First-principles data

Q: What does DFT (PBEsol) give for fluorite CaF2?
A: The ρ is 3.245 g/cm3, the average distance from each atom to its closest neighbor is 2.350 Å, the cell parameter a is 5.427 Å and the mean Ca-site bond distance (CN = 8) is 2.350 Å.
As measured, it has a density of 3.19 g/cm³ (298 K, Eu-activated) and a = 5.464 Å (fluorite, 302 K, x-ray powder diffraction).

Task: estimate the PET-MAD-S 1.6 (machine-learned potential) result for tetragonal HfMoTi2N4 [I-4m2, No. 119].
Answer: volume 10 Å³/atom

Task: estimate the DFT (PBEsol) result for cubic ordered CaTe0.75Se0.25 [Pm-3m, No. 221].
Answer: ρ 4.336 g/cm3, average distance from each atom to its closest neighbor 3.100 Å, cell parameter a 6.199 Å, average distance between Se and its 6 nearest neighbours 3.100 Å and average distance between Te and its 6 nearest neighbours 3.100 Å

Task: estimate the DFT (PBEsol) result for cubic Cr3Ga [Pm-3n, No. 223].
Answer: K0 241 GPa